Formula & Space group & Functional & Bulk modulus [GPa] & experimental value \\
\hline
orthorhombic Zn$_{2}$TaN$_{3}$ & Cmc2$_{1}$, orthorhombic & r2SCAN+rVV10 & 161 & - \\
CaAlGeH & P4/nmm & DFT (r2SCAN) & 51 & - \\
Ba2CuOsO6 & I4/mmm & DFT (r2SCAN) & 122 & - \\
pyrochlore La$_{2}$Sn$_{2}$O$_{7}$ & - & DFT (r2SCAN) & 177 & bulk modulus = 188.9 GPa (powder, ultrasonic resonance) \\
tetragonal ZnIn$_{2}$SnP$_{4}$ & I$\bar{4}$, tetragonal & r2SCAN+rVV10 & 73 & - \\
Ag2SiS3 & P21/c & DFT (r2SCAN) & 42 & - \\
Sn3Se3S & P21/m & r2SCAN+rVV10 & 34 & - \\
monoclinic Mg$_{2}$NbN$_{3}$ & P2$_{1}$/c, monoclinic & DFT (r2SCAN) & 169 & - \\
calcite-type CoCO$_{3}$ & - & DFT (r2SCAN) & 136 & bulk modulus = 125 GPa (calcite structure, powder, 300 K, high-pressure energy-dispersive XRD) \\
Ni3InGa2 & P6/mmm & DFT (r2SCAN) & 137 & - \\
Pd2Al13 & P-1 & DFT (r2SCAN) & 107 & - \\
cubic Fe$_{2}$Al$_{3}$Si & Fd$\bar{3}$m, cubic & DFT (r2SCAN) & 135 & - \\
Fe6CoAl & P4/mmm & DFT (r2SCAN) & 174 & - \\
monoclinic CuPO$_{4}$ & C2/c, monoclinic & r2SCAN+U & 38 & - \\
monoclinic Sc$_{7}$Ga$_{2}$Te$_{2}$ & C2/m, monoclinic & DFT (PBEsol) & 74 & - \\
triclinic Ba$_{8}$In$_{2}$Ga & P$\bar{1}$, triclinic & DFT (r2SCAN) & 15 & - \\
Na5GaGe2 & Ibam & DFT (r2SCAN) & 22 & - \\
cubic Ti$_{2}$VPd & Fm$\bar{3}$m, cubic & DFT (r2SCAN) & 137 & - \\
cavoite (CaV$_{3}$O$_{7}$) & - & r2SCAN+U & 59 & - \\
Fe2Co3Ga & P-62m & DFT (r2SCAN) & 176 & - \\
orthorhombic Pr$_{3}$Mg$_{2}$Zn$_{9}$ & Immm, orthorhombic & r2SCAN+rVV10 & 70 & - \\
triclinic Ba$_{5}$Mo$_{2}$N$_{7}$ & P$\bar{1}$, triclinic & DFT (r2SCAN) & 62 & - \\
V2B & I4/m & DFT (r2SCAN) & 252 & - \\
θ-CuAl2 & I4/mcm & DFT (r2SCAN) & 114 & bulk modulus = 113.4 GPa (4.2 K, ultrasonic pulse-echo) \\